Calculated properties

MgGe2ZrO5 (P3m1) (-0.75% biaxial strain parallel to (0001)) was studied in r2SCAN+rVV10, where its mean atomic volume equals 15 Å³ per atom.

Within PBEsol, MgPbSSe (P4/mmm) is found to have a mean atomic volume of 23 Å³ per atom.

Within AM05, BaMg2P2 (P-3m1) (-1.2% biaxial strain in the (10-10) plane) is found to have a mean atomic volume of 25 Å³ per atom.

Within PBE, GeSiO4 (C2) (uniaxial strain ε = +0.75% along [100]) is found to have a mean atomic volume of 16 Å³ per atom.

rock-salt AgF (Fm-3m) was studied in LDA, where its mean atomic volume equals 14 Å³ per atom. In the lab, it shows a volume of 14.89 Å³/atom (diffraction).

wurtzite GaAs (P6_3mc) was studied in r2SCAN, where its mean atomic volume equals 23 Å³ per atom. In experiments on GaAs (F-43m), the volume is 22.59 Å³/atom (diffraction).

Within PBE, Al3Ga3PSb5 (P3m1) is found to have a mean atomic volume of 29 Å³ per atom.

HfAl2BaO6 (P4/mmm) (at p = 1.5 GPa) was studied in PBEsol, where its mean atomic volume equals 10 Å³ per atom.

Within PET-OMAD-S (machine-learned potential), HfZrTiN3 (Imm2) (+1.6% uniaxial strain along [100]) is found to have a mean atomic volume of 11 Å³ per atom.

Li4CoZnIn2 (R3m) (-0.8% biaxial strain in the (10-10) plane) was studied in WC, where its mean atomic volume equals 15 Å³ per atom.

CdTe was studied in LDA, where its mean atomic volume equals 34 Å³ per atom. As measured, it has a volume of 34.01 Å³/atom (diffraction).

Within TPSS, Al5P4Sb (I-4) is found to have a mean atomic volume of 22 Å³ per atom.

Within PET-OMat-S (machine-learned potential), Pt6FeMn (P4/mmm) is found to have a mean atomic volume of 15 Å³ per atom.

willemite-II Si3N4 (I-43d) (-1.5% biaxial strain parallel to (001)) was studied in PW91, where its mean atomic volume equals 10 Å³ per atom. Experimentally, unstrained Si3N4 (P63/m) has a volume of 10.39 Å³/atom (200 K, diffraction).

Within PBEsol, InAs is found to have a mean atomic volume of 28 Å³ per atom. Experiment gives InAs (F-43m) a volume of 27.79 Å³/atom (diffraction).

Nb3TaCN3 (Pmm2) (uniaxial strain ε = -1% along [001]) was studied in PBE, where its mean atomic volume equals 11 Å³ per atom.

Within r2SCAN, rocksalt TiC (Fm-3m) is found to have a mean atomic volume of 10 Å³ per atom. Experiment gives TiC (Fm-3m) a volume of 10.13 Å³/atom (diffraction).

Within PBE, pyrochlore Cd2Sb2O7 (-2% biaxial strain parallel to (001)) is found to have a mean atomic volume of 13 Å³ per atom.

Within PET-OMat-S (machine-learned potential), SnIn4Ag3 (Pm) is found to have a mean atomic volume of 24 Å³ per atom.

Mo2WZrN4 (P2/m) (at p = 1.5 GPa) was studied in MACE-MPA-0 (machine-learned potential), where its mean atomic volume equals 11 Å³ per atom.

Within PBEsol, VTaO5 (Pmn2_1) is found to have a mean atomic volume of 13 Å³ per atom. Experiment gives VTaO5 (Pnma) a volume of 16.19 Å³/atom (diffraction).

IrRu3 (Imm2) (+1.6% biaxial strain parallel to (100)) was studied in PBE, where its mean atomic volume equals 14 Å³ per atom.

CuPt-ordered InGaP2 (R3m) (-2% biaxial strain in the (0001) plane) was studied in PBE, where its mean atomic volume equals 23 Å³ per atom.

HfVCN (R3m) (uniaxial strain ε = +2% along [1-100]) was studied in PET-OMat-S (machine-learned potential), where its mean atomic volume equals 11 Å³ per atom.